We ran r2SCAN+rVV10 on TlNbO3 [Fd-3m] and found that its shear modulus is 82 GPa and its Young's modulus is 207 GPa. We ran r2SCAN on Tl2Ge2O7 [C2/m] and found that its bulk modulus is 121 GPa. When O3 Ta1 Ti5(11-21) surface [P31m] is calculated with r2SCAN, the surface energy is 1.81 J/m2. We ran r2SCAN on Ba6 Gd1 K1 O24 Ti6 Zr2 [Cm] and found that its density is 5.86 g/cm³, its energy above competing phases is 24 meV/atom and its cohesive energy is 6.52 eV/atom. When La4 O9 Y2 [C2/m] is calculated with HSE06, the calculated least direct gap is 5.44 eV. When BiCuP2Se6 [P-31c] is calculated with HSE06+D3, the calculated band gap is 1.77 eV. As measured, it has a band gap of 1.2 eV (powder, 295 K, diffuse reflectance). When β-MgMoO4 is calculated with r2SCAN+U, the net moment is 0.00 μB/atom. We ran r2SCAN on the (201) surface of Zr2NbSi2 [P4/mbm] and found that its surface energy is 2.17 J/m2. When C5 Mo3 Zr2(20-21) surface [P6_3/mmc] is calculated with r2SCAN, the surface energy is 2.73 J/m2. When Al1 Ni5 P1 [P4/mmm] (slab: large) is calculated with RPBE (remark: +0.88 eV on another face), the adsorption energy of C by RPBE is 1.99 eV. We ran revTPSS on In2 Mg4 N1 [I4_1/amd] and found that its net moment is 0.00 μB/atom. We ran r2SCAN on B1 Pd24 Y8 [Pm-3m] and found that its net moment is 0.00 μB/atom. We ran r2SCAN on the (103) surface of Ba2Cd3O5 [Immm] and found that its ionization energy is 2.79 eV. We ran r2SCAN on the (001) surface of BaZr4N6 [P2/m] and found that its ionization energy is 1.49 eV. When Cu1 Ga5 O8(100) surface [F-43m] is calculated with r2SCAN, the work function is 3.76 eV. We ran r2SCAN on NaBa4Lu3H6O6 [R-3] and found that its electronic permittivity by r2SCAN is 3.95. When ThHfO4 [P2/c] is calculated with r2SCAN+rVV10, the density is 9.77 g/cm³, the energy above competing phases is 51 meV/atom and the cohesive energy is 8.08 eV/atom. We ran G0W0 with the Wannier-Mott model (from r2SCAN) on Ge1 O6 Sn2 [P4_2/mnm] (remark: with the binding by the Wannier-Mott model) and found that its calculated optical gap by G0W0 and the Bethe-Salpeter equation is 3.28 eV and its energy of the lowest direct exciton by G0W0 and the Bethe-Salpeter equation is 3.28 eV. When As4 Rh7 Ru1 [P-43m] is calculated with r2SCAN, the shear modulus is 74 GPa and the Young's modulus is 199 GPa. When Au1 Ca2 Ni1 [Pmma] is calculated with r2SCAN, the calculated band gap is 0.00 eV. When Fe26Pt3 [R3m] is calculated with r2SCAN, the calculated band gap is 0.00 eV. We ran PBEsol on C3 Ce2 Ta2 [C2/m] and found that its volume is 14.5 Å³/atom. We ran r2SCAN on La7 O24 Sc8 Th1(101) surface [Pm] and found that its surface energy is 1.25 J/m2. We ran r2SCAN on La1 N6 P3 [Pa-3] and found that its energy of formation is -0.91 eV/atom. When Ga15 Ge1 Ir16 Os16 Ti16 [I-43m] is calculated with r2SCAN, the bulk modulus is 260 GPa. When Cu9 Si4 Sr1(101) surface [I4/mcm] is calculated with r2SCAN, the surface energy is 1.48 J/m2. When Ag1 Al1 Mg2 Te4 [I-42m] is calculated with r2SCAN with spin-orbit coupling, the split-off energy of the valence edge in r2SCAN is 0.659 eV, the spin splitting at the valence edge in r2SCAN is 15 meV, the linear coefficient of the valence edge's spin splitting in r2SCAN is 0.26 eV Å, the share of Rashba's pattern in the valence edge's spins in r2SCAN is 0.00 % and the share of the valence edge's spins on one axis in r2SCAN is 50 %. We ran r2SCAN on Al8 O48 U1 W11 [P2] and found that its net moment is 0.00 μB/atom. When Bi1 O6 Sc3 [Ia-3] is calculated with HSE06, the calculated least direct gap is 3.08 eV, the calculated band gap with spin-orbit coupling is 2.87 eV, the density is 5.59 g/cm³ and the energy above competing phases is 97 meV/atom. We ran r2SCAN+rVV10 on Cs1 N4 Sc1 Zr2(0001) surface [P6_3/mmc] (remark: may be polar) and found that its surface energy is 2.02 J/m2. We ran r2SCAN on C4 Hg2 Sc2 Ta3 [R-3m] and found that its bulk modulus is 156 GPa. When Na2 O3 Si1 [Cmc2_1] is calculated with HSE06, the calculated band gap is 5.78 eV.